| compound | symmetry | case | method | remark | result | measured |
|---|---|---|---|---|---|---|
| MgZnSn2As4 | Fmm2, orthorhombic | - | r2SCAN | - | atomic volume 26.4 Å3/atom | - |
| Zr3Se | Cmcm, orthorhombic | - | HSE06 | - | lowest zone-centre optic mode frequency (negative when imaginary) 90.09 cm⁻¹ | - |
| PtNi | P213, cubic | - | r2SCAN | - | density of states N(E) averaged over approximately EF ± 0.2 eV 0.765 states/eV per atom; spin polarisation near the Fermi level -60.96 %; largest atomic spin magnetic moment 1.025 Bohr magnetons | Ni0.5Pt0.5 (alloy, Fm-3m): ordered moment 0.28 μB (for Ni, magnetic diffuse neutron scattering) |
| CTe2 | Pbcn, orthorhombic | - | rev-vdW-DF2 | - | energy relative to the Pa-3 phase -2.03 meV atom⁻¹ | - |
| CsAgZnSe2 | Cmme, orthorhombic | - | r2SCAN | - | enthalpy of formation -0.88 eV per atom | - |
| NbSn2Te6 | C2/m, monoclinic | - | rev-vdW-DF2 | - | density of states N(E) averaged over approximately EF ± 0.2 eV 0.628 states/eV per atom | - |
| 1T-HfTe2 | P-3m1 | -1.2% biaxial strain in the (0001) plane | rev-vdW-DF2 | - | density of states N(E) averaged over approximately EF ± 0.2 eV 0.303 states/eV per atom; ⟨vF⟩ 4.961 10⁵ m/s; strain-induced change in total energy 2.628 meV atom⁻¹; mean in-plane normal stress in the tension-positive convention -1.028 GPa | - |
| MnCoBi3 | Cmmm | - | r2SCAN+rVV10 | - | net magnetization 0.90 μB/atom | - |
| Ti2Co4Al3 | P-3m1, trigonal | - | PBEsol | - | stiffness matrix element C13 86.44 GPa; stiffness matrix element C33 339.9 GPa; stiffness matrix element C44 46.82 GPa; largest atomic spin magnetic moment 0.461 Bohr magnetons; Poisson's ratio (Voigt–Reuss–Hill average) 0.364; speed of sound (longitudinal, polycrystalline) 6.324 km s⁻¹ | - |
| ordered NiSi0.25Ge0.75 | Pm, monoclinic | (010)-plane biaxial strain: +3%, cell clamped out of plane | r2SCAN | doubtful | strain-induced change in total energy 22.82 meV atom⁻¹ | - |
| CoFCl | P21/m, monoclinic | AFM ↑↑↓↓ | rev-vdW-DF2 | - | nearest-neighbor distance averaged over all atoms 2.122 angstrom | - |
| Co2Ir2CuRu2 | Pm, monoclinic | lattice parameters set to Co2Ni2CuRu2 values | r2SCAN | - | nearest-neighbor distance averaged over all atoms 2.468 angstrom; mean distance between the iridium site and the 12 closest atoms 2.616 angstrom | - |
| Cd3CaO4 | Cmmm, orthorhombic | lattice parameters set to Sr3CaO4 values | r2SCAN | - | nearest-neighbor distance averaged over all atoms 2.533 angstrom; mean distance between the cadmium site and the 6 closest atoms 2.543 angstrom | - |
| Lu2ZnNi2 | Immm, orthorhombic | -4.5% [100] uniaxial strain, lateral dimensions fixed | PET-OMat-S (machine-learned potential) | - | strain-induced change in total energy 17.57 meV atom⁻¹; longitudinal stress in uniaxial tension (+) or compression (−) -7.242 GPa | - |
| CrHfCN | P21/c | - | PBEsol | doubtful: it relaxed to a cell whose proportions differ from the given one's by over 8% | density of states N(E) averaged over approximately EF ± 0.4 eV 0.501 states/eV per atom; spin polarisation near the Fermi level 11.33 %; frequency of the highest optical mode at Γ in the computed cell 733.5 cm⁻¹; largest atomic spin magnetic moment 0.967 Bohr magnetons; energy relative to the I-4m2 ordering -21.87 meV atom⁻¹ | - |
| Ru6CoSi7 | P4/mmm, tetragonal | - | r2SCAN | - | enthalpy of formation -0.59 eV per atom | - |